DFT results

| formula | symmetry | case | method | result | lab value |
|---|---|---|---|---|---|
| InS | No. 58 | - | HSE06, on the structure from r2SCAN, of the electrons alone, at long wavelengths | refractive index n (HSE06) 2.735; birefringence at the HSE06 level 0.425 | - |
| Sc(SO4)Br | No. 15 | gap: HSE06, wavelength: 589, thickness: 500 | an independent-particle absorption spectrum (r2SCAN+rVV10, shifted to HSE06's gap) | computed absorption onset offset E_onset − E_g 0.04 eV; optical constant n at 589 nm 1.82; Δn(589 nm) 0.186 | - |
| AgHg2InS4 | No. 8 | - | r²SCAN | ΔE_f -0.37 eV per atom | - |
| Cd3PCl3 | No. 164 | - | GGA-PBE | volume 27.1 Å^3/atom | volume = 25.71 Å³/atom (diffraction) |